First-principles data

| Compound | Symmetry | System | Functional | Remark | Result | measured |
|---|---|---|---|---|---|---|
| Bi2Te2Se | R-3m | sheet, 2 layers | PBE0@PBE | - | calculated band-gap energy 1.21 eV | bulk Bi2Te2Se (kawazulite, rhombohedral tetradymite-type, R-3m): band gap = 0.3 eV (single crystal, 295 K, infrared reflectance with Kramers-Kronig analysis) |
| cubic BiNa3 | Fm-3m | germanium on the bismuth site (GeBi), substituted fraction x = 1/8 | PBE+D3 | - | calculated energy gap between occupied and unoccupied states 0.000 eV | - |
| CuPt-ordered InAs0.5Sb0.5 | - | silicon on the antimony site (SiSb), substituted fraction x = 1/7 | PET-OMat-S (machine-learned potential) | - | ΔE_sub 0.94 eV | - |
| ScAl5N6 | R3 | neutral N vacancy (site 2 of 4), 24-atom cell | LDA | - | calculated maximum gap around the Fermi energy 1.582 eV; calculated energy gap between occupied and unoccupied states 0.000 eV | - |
| RuCuAl2 | Cmmm | neutral Al-on-Ru antisite (next to 8 Al, 3 Cu and 3 Ru), 32-atom cell, from the pure elements | GGA-PBEsol | - | E_form 1.81 eV | - |
| Ge3Si | P-4m2 | neutral Si vacancy, 32-atom cell | AM05 | - | net μ_spin per cell 0.004 Bohr magnetons; highest spin moment of any atom 0.000 Bohr magnetons | - |
| Zn4Se3S | Cm | - | GGA-PBEsol | - | average distance from Se to its 4 nearest neighbors 2.433 Å; average distance from S to its 4 nearest neighbors 2.351 Å | - |
| tetragonal ScMg | P4/mmm | - | LDA | - | density of states N(E) averaged over approximately EF ± 0.4 eV 1.111 states/eV per atom | - |
| rhombohedral WSiC2 | R3m | - | GGA-PBE | - | density of states N(E) averaged over approximately EF ± 0.4 eV 0.398 states/eV per atom | - |
| Ga2AlP2As | P3m1 | - | HSEsol | - | calculated maximum gap around the Fermi energy 2.130 eV; calculated energy gap between occupied and unoccupied states 2.130 eV | - |
| tetragonal PrSbTe | P4/nmm | - | r2SCAN+rVV10 | - | density of states N(E) averaged over approximately EF ± 0.2 eV 0.236 states/eV per atom; spin polarisation in the vicinity of the Fermi level 21.76 %; highest spin moment of any atom 1.880 Bohr magnetons | - |
| rhombohedral ordered In1.5Al0.5O3 | R3 | neutral indium vacancy (VIn) (site 3 of 3), 40-atom supercell, elemental reference states | MACE-MPA-0 (machine-learned potential) | - | E_form 6.65 eV | - |
| wurtzite GaAs | P63mc | (11-20) surface, 6.0 Å film | vdW-DF-C09 | doubtful: it includes the strain energy of another functional's geometry | surface energy 0.75 J/m2 | GaAs (F-43m): surface energy = 0.76 J/m² ((110) face, fracture surface energy) |
| orthorhombic Ti2LaKO6 | Pmm2 | phosphorus on the oxygen site (PO) (site 4 of 4), substituted fraction x = 1/24 | GGA-PBEsol | - | a-axis lattice constant 3.913 Å; lattice parameter b 8.089 Å; cell length c 3.880 Å; mean dopant-site bond length (CN = 2) 2.294 Å; change in average atomic volume 4.243 % | - |
| MnP-type PtGe (010) | Pnma | thickness t = 7.4 Å | GGA-PBEsol | - | density of states N(E) averaged over approximately EF ± 0.2 eV 0.405 states/eV per atom | - |
| orthorhombic ordered V2CoNiSi0.5Ge1.5 | Fmm2 | - | SevenNet-l3i5 (machine-learned potential) | - | formation energy per atom -0.32 eV/atom | - |
| ZrTi3O8 | Cmmm | (010) surface, 9.8 Å film | SevenNet-l3i5 (machine-learned potential) | - | surface energy 0.72 J/m2 | - |
| α-PbO2-type SnO2 (001) | - | thickness t = 7.9 Å | HSE06@PBE | - | E_vac − E_VBM 8.53 eV | SnO2 (P42/mnm): ionisation energy = 8.6 eV |
| rhombohedral ordered Mo0.25W0.75S2 | R3m | 2D form, 1 layer thick | PBE0@PBE | - | calculated band-gap energy 3.07 eV | Mo0.25W0.75S2 (R3m): optical gap = 1.9 eV (nanostructure, 1 layer, 295 K, reflectance contrast) |
| zinc-blende GaN (110) | - | thickness t = 4.8 Å | LDA | doubtful: it includes the strain energy of another functional's geometry | surface energy 2.16 J/m2 | - |
| rhombohedral AlScO3 (11-20) | R3c | thickness t = 10.2 Å | LDA | doubtful: it includes the strain energy of another functional's geometry | surface energy 1.91 J/m2 | - |
| orthorhombic NiCo3Si8 | Cmmm | - | GGA-PBEsol | - | a-axis lattice constant 7.528 Å; lattice parameter b 10.65 Å; cell length c 3.762 Å | - |
| monoclinic W6C5 (010) | C2/m | thickness t = 9.1 Å | GGA-PBEsol | - | average distance from each atom to its closest neighbor 2.105 Å; geometric slab thickness excluding atomic radii 7.684 Å; minimum nearest-neighbour distance 2.022 Å | - |
| hexagonal MoZrN2 | P-6m2 | carbon on the nitrogen site (CN), substituted fraction x = 1/18 | GGA-PBE | - | density of states N(E) averaged over approximately EF ± 0.4 eV 0.535 states/eV per atom | - |